At the DFT-r2SCAN level, monoclinic Sn2Cd4Se3S5 [#6] shows a ΔH_f of -0.62 eV per atom.
At the DFT-PBEsol level, CrPd4 [I4/m] (remark: not the ground state) shows a ΔH_f of -0.02 eV per atom.
In the lab, MoO3 (molybdite, Pnma) shows a formation enthalpy of -745.2 kJ/mol (298 K). According to BEEF-vdW, β′-molybdic anhydride [#14] (remark: doubtful: it includes the strain energy of another functional's geometry) has a ΔH_f of -1.97 eV per atom.
According to MS1, YNb2Ru3 [P4/mmm] (remark: doubtful: it includes the strain energy of another functional's geometry) has a ΔH_f of -0.34 eV per atom.
At the DFT-PBEsol level, orthorhombic CuCr2V6Ti6 [#69] shows a ΔH_f of 0.03 eV per atom.
According to PET-OMat-S (machine-learned potential), TaNbNi2Al4 [Cm] has a ΔH_f of -0.25 eV per atom.
At the DFT-HSE06 level, rhombohedral MoY3O6 [#148] shows a ΔH_f of -3.22 eV per atom.
Experimentally, WB (I41/amd) has a formation enthalpy of -63 kJ/mol, or -0.326 eV/atom (α, tetragonal Bg α-MoB-type, 298 K). According to DFT-HSE06, tetragonal tungsten monoboride (remark: doubtful: it includes the strain energy of another functional's geometry) has a ΔH_f of -0.39 eV per atom.
In experiments on CeSiO4 (I41/amd), the formation enthalpy is -1972 kJ/mol (powder, 298 K, oxide melt solution calorimetry). According to DFT-HSE06, zircon-type cerium(IV) orthosilicate has a ΔH_f of -3.34 eV per atom.
At the DFT-r2SCAN level, monoclinic Zn4CdSeS3Te [#5] shows a ΔH_f of -0.80 eV per atom.
At the DFT-PBEsol level, triclinic SnAg2BeTe3S [#1] shows a ΔH_f of -0.21 eV per atom.
When PBr5 (Pbcm) is measured, the formation enthalpy is -269.9 kJ/mol (298.15 K). At the DFT-PBEsol level, PBr5 [Pbcm] shows a ΔH_f of -0.52 eV per atom.
According to LAK, monoclinic Al4InPAs4 [#8] (remark: doubtful: it includes the strain energy of another functional's geometry) has a ΔH_f of -0.57 eV per atom.
According to SevenNet-0 (machine-learned potential), rhombohedral Ga4InN2As3 [#160] has a ΔH_f of -0.02 eV per atom.
According to SevenNet-l3i5 (machine-learned potential), tetragonal CoMoNb2 [#123] has a ΔH_f of -0.07 eV per atom.
At the PET-OMAD-S+D3(BJ) (machine-learned potential) level, monoclinic In2Zn5Te6Se2 [#8] shows a ΔH_f of -0.33 eV per atom.
At the DFT (LDA) level, monoclinic Cu4Pd [#12] (remark: doubtful: it includes the strain energy of another functional's geometry) shows a ΔH_f of -0.05 eV per atom.
At the r2SCAN+SOC level, orthorhombic Al2GaP3 [#20] (remark: doubtful: it includes the strain energy of another functional's geometry) shows a ΔH_f of -0.67 eV per atom.
At the OFR2 level, LaYSbO2 [I4mm] (remark: doubtful: it includes the strain energy of another functional's geometry) shows a ΔH_f of -2.83 eV per atom.
According to r2SCAN+SOC, orthorhombic KCsC2 [#62] (remark: doubtful: it includes the strain energy of another functional's geometry) has a ΔH_f of 0.08 eV per atom.
According to DFT-r2SCAN, monoclinic Sc6SiTe5 [#12] has a ΔH_f of -1.29 eV per atom.
At the DFT (LDA) level, Co4ZnGa3 [P4/mmm] (remark: doubtful: it includes the strain energy of another functional's geometry) shows a ΔH_f of -0.26 eV per atom.
According to PET-OMat-S (machine-learned potential), tetragonal Sn4AgSb5 [#139] has a ΔH_f of 0.04 eV per atom.
At the DFT-PBEsol level, MgCd3STe3 [R3m] shows a ΔH_f of -0.52 eV per atom.
At the DFT-r2SCAN level, tetragonal Al2Cu3Au [#141] shows a ΔH_f of -0.24 eV per atom.
At the LAK level, Cs2MgCl4 [I4/mmm] (remark: doubtful: it includes the strain energy of another functional's geometry) shows a ΔH_f of -2.33 eV per atom.
At the DFT-HSE06 level, triclinic IrPd3Ca6Sr4 [#1] (remark: doubtful: it includes the strain energy of another functional's geometry) shows a ΔH_f of -0.42 eV per atom.
At the PET-MAD-S 1.6 (machine-learned potential) level, a sheet of CdI2 [P-3m1] (1 layer) (remark: doubtful: it includes the strain energy of another functional's geometry) shows a ΔH_f of -0.86 eV per atom.
According to r2SCAN+SOC, YPdAuAg [I-4m2] (remark: doubtful: it includes the strain energy of another functional's geometry) has a ΔH_f of -0.64 eV per atom.
At the DFT-HSE06 level, tetragonal ZnTi2Zr3 [#123] (remark: doubtful: it includes the strain energy of another functional's geometry) shows a ΔH_f of -0.01 eV per atom.
At the DFT-r2SCAN level, tetragonal CuAu5Mg4 [#123] shows a ΔH_f of -0.50 eV per atom.
At the DFT-PBEsol level, tetragonal Al2CuAgTe4 [#121] shows a ΔH_f of -0.28 eV per atom.